Simulation summary

1. ordered Ge₀.₅Si₀.₅S₂ in I-4, No. 82: r2SCAN shear modulus G 18.8 GPa, modulus of elasticity 45.8 GPa, Poisson ratio 0.22, density 2.72 g/cm3, bulk modulus −V(∂P/∂V) 25.1 GPa, universal elastic anisotropy (A_U) 2.5
2. Ag₄Au₃In₂ in C2/m, No. 12: r2SCAN shear modulus G 22.1 GPa, modulus of elasticity 62.0 GPa, Poisson ratio 0.40, density 12.7 g/cm3, bulk modulus −V(∂P/∂V) 106 GPa, universal elastic anisotropy (A_U) 2.8
3. SrLaMgRuO₆ in Pc, No. 7: r2SCAN shear modulus G 78.6 GPa, modulus of elasticity 201 GPa, Poisson ratio 0.28, density 6.07 g/cm3, bulk modulus −V(∂P/∂V) 148 GPa, universal elastic anisotropy (A_U) 0.06
4. Ca₅TiSn₄(BO₃)₁₀ in P-1, No. 2: r2SCAN shear modulus G 64.3 GPa, modulus of elasticity 165 GPa, Poisson ratio 0.29, density 3.99 g/cm3, bulk modulus −V(∂P/∂V) 122 GPa, universal elastic anisotropy (A_U) 1.3
5. Ca₂Mg₃Ir in P6₃/mmc, No. 194: r2SCAN shear modulus G 20.7 GPa, modulus of elasticity 54.7 GPa, Poisson ratio 0.32, density 4.11 g/cm3, bulk modulus −V(∂P/∂V) 49.6 GPa, universal elastic anisotropy (A_U) 0.29
6. Sr₃ZnIn in Cmcm, No. 63: r2SCAN shear modulus G 15.0 GPa, modulus of elasticity 36.8 GPa, Poisson ratio 0.22, density 4.05 g/cm3, bulk modulus −V(∂P/∂V) 21.8 GPa, universal elastic anisotropy (A_U) 0.28
7. Hf₂SnSb₃ in P-4m2, No. 115: r2SCAN shear modulus G 45.3 GPa, modulus of elasticity 117 GPa, Poisson ratio 0.29, density 9.77 g/cm3, bulk modulus −V(∂P/∂V) 93.6 GPa, universal elastic anisotropy (A_U) 1.3
8. CaAl6(SO4)4(OH)12 in R-3m: r2SCAN+rVV10 shear modulus G 54.3 GPa, modulus of elasticity 130 GPa, Poisson ratio 0.20, density 2.85 g/cm3, bulk modulus −V(∂P/∂V) 64.3 GPa, universal elastic anisotropy (A_U) 0.84
9. Mg₆In₈Ga in R-3, No. 148: r2SCAN shear modulus G 13.1 GPa, modulus of elasticity 35.6 GPa, Poisson ratio 0.36, density 5.11 g/cm3, bulk modulus −V(∂P/∂V) 41.6 GPa, universal elastic anisotropy (A_U) 0.35
10. SrCu₅Al₇ in Imm2, No. 44: r2SCAN shear modulus G 75.4 GPa, modulus of elasticity 182 GPa, Poisson ratio 0.21, density 5.01 g/cm3, bulk modulus −V(∂P/∂V) 103 GPa, universal elastic anisotropy (A_U) 0.09
11. CaMgAu₂Zn in I-4m2, No. 119: r2SCAN shear modulus G 17.4 GPa, modulus of elasticity 48.2 GPa, Poisson ratio 0.39, density 8.34 g/cm3, bulk modulus −V(∂P/∂V) 67.9 GPa, universal elastic anisotropy (A_U) 2.2
12. ordered Hf₀.₅ZrTi₀.₅Cu in P4mm, No. 99: r2SCAN shear modulus G 51.0 GPa, modulus of elasticity 134 GPa, Poisson ratio 0.31, density 8.22 g/cm3, bulk modulus −V(∂P/∂V) 121 GPa, universal elastic anisotropy (A_U) 0.39
13. LaRh₂GaP in P4/nmm, No. 129: r2SCAN shear modulus G 48.4 GPa, modulus of elasticity 131 GPa, Poisson ratio 0.35, density 8.40 g/cm3, bulk modulus −V(∂P/∂V) 148 GPa, universal elastic anisotropy (A_U) 0.48
14. La₂IrGe₂ in C2/m, No. 12: r2SCAN shear modulus G 31.5 GPa, modulus of elasticity 83.5 GPa, Poisson ratio 0.33, density 8.56 g/cm3, bulk modulus −V(∂P/∂V) 78.5 GPa, universal elastic anisotropy (A_U) 0.66
15. YAgS₂ in Pnma, No. 62: r2SCAN shear modulus G 34.3 GPa, modulus of elasticity 89.8 GPa, Poisson ratio 0.31, density 5.25 g/cm3, bulk modulus −V(∂P/∂V) 77.5 GPa, universal elastic anisotropy (A_U) 0.33
16. Nb₃Ru in Pm-3n, No. 223: r2SCAN shear modulus G 78.9 GPa, modulus of elasticity 211 GPa, Poisson ratio 0.34, density 9.28 g/cm3, bulk modulus −V(∂P/∂V) 219 GPa, universal elastic anisotropy (A_U) 0.96
17. SrGaC in C2/m, No. 12: r2SCAN shear modulus G 29.6 GPa, modulus of elasticity 73.6 GPa, Poisson ratio 0.24, density 4.21 g/cm3, bulk modulus −V(∂P/∂V) 47.0 GPa, universal elastic anisotropy (A_U) 0.39
18. Zr2MnGa8 in P4/mmm: r2SCAN shear modulus G 47.0 GPa, modulus of elasticity 122 GPa, Poisson ratio 0.30, density 7.16 g/cm3, bulk modulus −V(∂P/∂V) 98.7 GPa, universal elastic anisotropy (A_U) 0.13
19. Mn₄P₆ON₁₂ in I-43m, No. 217: r2SCAN shear modulus G 74.0 GPa, modulus of elasticity 192 GPa, Poisson ratio 0.30, density 3.63 g/cm3, bulk modulus −V(∂P/∂V) 158 GPa, universal elastic anisotropy (A_U) 0.30
20. CuAu-type CuInS₂: r2SCAN shear modulus G 27.1 GPa, modulus of elasticity 72.5 GPa, Poisson ratio 0.34, density 4.74 g/cm3, bulk modulus −V(∂P/∂V) 74.2 GPa, universal elastic anisotropy (A_U) 1.0 [measured: CuInS2 (I-42d): bulk modulus = 75 GPa; CuInS2 (chalcopyrite, I-42d): density = 4.71 g/cm³]
21. CoCrO₃ in R-3, No. 148: r2SCAN+U shear modulus G 137 GPa, modulus of elasticity 344 GPa, Poisson ratio 0.25, density 5.79 g/cm3, bulk modulus −V(∂P/∂V) 232 GPa, universal elastic anisotropy (A_U) 0.27
22. NpI₃ in Cmcm, No. 63: r2SCAN+rVV10 shear modulus G 12.5 GPa, modulus of elasticity 31.3 GPa, Poisson ratio 0.25, density 6.79 g/cm3, bulk modulus −V(∂P/∂V) 18.8 GPa, universal elastic anisotropy (A_U) 1.4 [measured: density = 6.82 g/cm³ (orthorhombic)]
23. YZn in Pnma, No. 62: r2SCAN shear modulus G 32.5 GPa, modulus of elasticity 83.2 GPa, Poisson ratio 0.28, density 5.48 g/cm3, bulk modulus −V(∂P/∂V) 62.3 GPa, universal elastic anisotropy (A_U) 0.93 [measured: YZn (Pm-3m): bulk modulus = 62 GPa]
24. Au₂Zn in I4/mmm, No. 139: r2SCAN shear modulus G 16.7 GPa, modulus of elasticity 48.1 GPa, Poisson ratio 0.44, density 15.6 g/cm3, bulk modulus −V(∂P/∂V) 140 GPa, universal elastic anisotropy (A_U) 14
25. BaSr₂Si₃O₉ in P-1, No. 2: r2SCAN shear modulus G 38.4 GPa, modulus of elasticity 98.3 GPa, Poisson ratio 0.28, density 4.13 g/cm3, bulk modulus −V(∂P/∂V) 74.1 GPa, universal elastic anisotropy (A_U) 0.61
26. ordered Zr₃In₀.₅Ga₀.₅ in P4/mmm, No. 123: r2SCAN shear modulus G 54.7 GPa, modulus of elasticity 139 GPa, Poisson ratio 0.27, density 7.10 g/cm3, bulk modulus −V(∂P/∂V) 102 GPa, universal elastic anisotropy (A_U) 0.76
27. Nb4SnC2N in P-6m2: r2SCAN shear modulus G 103 GPa, modulus of elasticity 267 GPa, Poisson ratio 0.29, density 8.10 g/cm3, bulk modulus −V(∂P/∂V) 214 GPa, universal elastic anisotropy (A_U) 0.16
28. Na4NpO5 in I4/m: r2SCAN shear modulus G 39.7 GPa, modulus of elasticity 96.5 GPa, Poisson ratio 0.22, density 5.28 g/cm3, bulk modulus −V(∂P/∂V) 51.3 GPa, universal elastic anisotropy (A_U) 1.1
29. Pr₂Tl in Pmmn, No. 59: r2SCAN shear modulus G 20.0 GPa, modulus of elasticity 52.8 GPa, Poisson ratio 0.32, density 8.44 g/cm3, bulk modulus −V(∂P/∂V) 47.8 GPa, universal elastic anisotropy (A_U) 0.65
30. Ca₅YAu₆ in Immm, No. 71: r2SCAN shear modulus G 24.6 GPa, modulus of elasticity 65.1 GPa, Poisson ratio 0.32, density 8.71 g/cm3, bulk modulus −V(∂P/∂V) 60.3 GPa, universal elastic anisotropy (A_U) 0.01
31. PrMgSn in Pnma, No. 62: r2SCAN shear modulus G 36.0 GPa, modulus of elasticity 89.2 GPa, Poisson ratio 0.24, density 5.72 g/cm3, bulk modulus −V(∂P/∂V) 56.1 GPa, universal elastic anisotropy (A_U) 0.37
32. MgIr₃(SO₄)₆ in R3, No. 146: r2SCAN shear modulus G 38.6 GPa, modulus of elasticity 97.1 GPa, Poisson ratio 0.26, density 4.58 g/cm3, bulk modulus −V(∂P/∂V) 67.0 GPa, universal elastic anisotropy (A_U) 0.70